| Formula | Symmetry | System | observed | Theory | Remark | Result |
|---|---|---|---|---|---|---|
| RbCN | R3m, #160 | at the lattice parameters of KCN | - | HSE12 | - | theoretical direct band gap 7.831 eV |
| GaAl3P2Sb2 | Amm2, #38 | uniaxial strain ∥ [001]: -3% | - | DD-RSH-CAM | - | theoretical direct band gap 1.131 eV |
| Ga3Al2P4Sb | R3m, #160 | - | - | PBEsol | doubtful: the gap is so narrow that the bands may be crossed or inverted | theoretical direct band gap 0.028 eV |
| BaO | P63mc | - | BaO (NaCl type, Fm-3m): smallest direct gap 3.98 eV (single crystal, 2 K, direct gap at X point) | HSE06 | - | theoretical direct band gap 3.866 eV |
| LiAlO2 | I-42d | - | - | DSH | - | theoretical direct band gap 9.264 eV |
| MgSnPSb | I212121, #24 | - | - | TPSS | - | theoretical direct band gap 0.529 eV |
| MgTe | P42/mnm, #136 | uniaxial strain ∥ [100]: +0.5% | unstrained MgTe (F-43m): band gap 3.5 eV (quoted in the Experimental column of Table 1) | HSE06 | - | theoretical direct band gap 3.283 eV; median optical transition energy 6.048 eV; E(ε) − E(0) 0.014 meV atom⁻¹; σ (uniaxial, tension positive) 0.032 GPa |
| Ca5MgTe5S | Cm, #8 | biaxially strained by +0.75% in the (100) plane | - | HSE06 | - | theoretical direct band gap 2.857 eV; hole effective mass (harmonic mean over directions) 0.407 m_0; E(ε) − E(0) 0.746 meV atom⁻¹; average of the two in-plane principal stresses (tension taken as positive) 0.564 GPa |
| Sc4Ta2O11 | P-1, #2 | - | - | HSE06 | - | theoretical direct band gap 5.281 eV |
| NaZn4As3 | R-3m | +0.8% uniaxial strain along [11-20] | - | HSE06 | - | theoretical direct band gap 0.762 eV; E(ε) − E(0) 0.449 meV atom⁻¹; σ (uniaxial, tension positive) 0.822 GPa |
| PbNb6O16 | Amm2, #38 | - | - | mTASK | - | theoretical direct band gap 3.406 eV |
| C13H12N2O2 | P-1 | at 1 GPa | - | HSE06+D3(BJ) | doubtful: the cell isn't fully relaxed | theoretical direct band gap 3.641 eV |
| Tl2PbMo2O8 | R-3m, #166 | - | - | revTPSS | - | theoretical direct band gap 3.314 eV |
| Cs2InH4F | P4/mmm, #123 | - | - | HSE06 | - | theoretical direct band gap 2.476 eV; median optical transition energy 9.062 eV |
| C10H10I4N2Pt | C2/m | - | - | GW (G₀W₀@HSE06) | - | theoretical direct band gap 2.480 eV |
| CdHg3Zn3Te7 | R3m, #160 | biaxially strained by -1.2% in the (0001) plane | - | HSE06 | - | theoretical direct band gap 0.751 eV |
| Al2Ga3P4As | R3m | - | - | r2SCANh | - | theoretical direct band gap 2.561 eV |
| Bi2SbGaS6 | R3m, #160 | - | - | r2SCAN+D3(BJ) | - | theoretical direct band gap 0.882 eV |
| chalcopyrite CuAlS2 | - | biaxially strained by +1% in the (110) plane | unstrained CuAlS2 (chalcopyrite, I-42d): band gap 3.35 eV | PBEsol | - | theoretical direct band gap 1.695 eV |
| MoOF4 | C2/c, #15 | - | - | HISS | - | theoretical direct band gap 6.433 eV |
| YBr3 | P63/m, #176 | at the lattice parameters of CeBr3 | - | HSE06 | - | theoretical direct band gap 4.418 eV |
| SrLa2Te2F4 | I4/mmm, #139 | uniaxial strain ∥ [001]: -1% | - | HSE06 | - | theoretical direct band gap 1.374 eV |
| BaC2 | C2/c, #15 | - | - | HSE12s | - | theoretical direct band gap 3.374 eV |
| Mg4CdTe5 | P3m1, #156 | - | - | GW (G₀W₀@r2SCAN) | - | theoretical direct band gap 2.837 eV |
| Al3BAs3Sb | Amm2, #38 | uniaxial strain ∥ [001]: -1% | - | GLLB-SC | - | theoretical direct band gap 1.311 eV |
| InGa7Se5S3 | P3m1, #156 | - | - | HSE12s | - | theoretical direct band gap 2.031 eV |
| wurtzite ZnSe | P63mc, #186 | uniaxial strain ∥ [1-100]: -1.5% | unstrained ZnSe (F-43m): hole mass 0.6 m_e (density-of-states); unstrained ZnSe (wurtzite, P63mc): band gap 2.8 eV (0 K, direct) | HSE06 | - | theoretical direct band gap 2.335 eV; hole effective mass (harmonic mean over directions) 0.372 m_0; E(ε) − E(0) 1.269 meV atom⁻¹; σ (uniaxial, tension positive) -1.159 GPa |
| C3H20N4S10 | Fmm2, #42 | - | - | HSE06+D3 | - | theoretical direct band gap 2.467 eV |
| Si | C2/m | +1.2% biaxial strain in the (010) plane | unstrained Si (phase not stated): smallest direct gap 3.4 eV (4.2 K, at Γ point) | rSCAN | - | theoretical direct band gap 0.914 eV |
| Zn2HgS2Te | I-4m2, #119 | at p = 1.5 GPa | - | DD-r2SCANH | - | theoretical direct band gap 1.357 eV |
| Sn2HfGeO6 | R3, #146 | - | - | HSE06 | - | theoretical direct band gap 3.621 eV |
| MgZrTe2 | P63/mmc, #194 | at p = 1 GPa | - | MS2 | - | theoretical direct band gap 0.568 eV |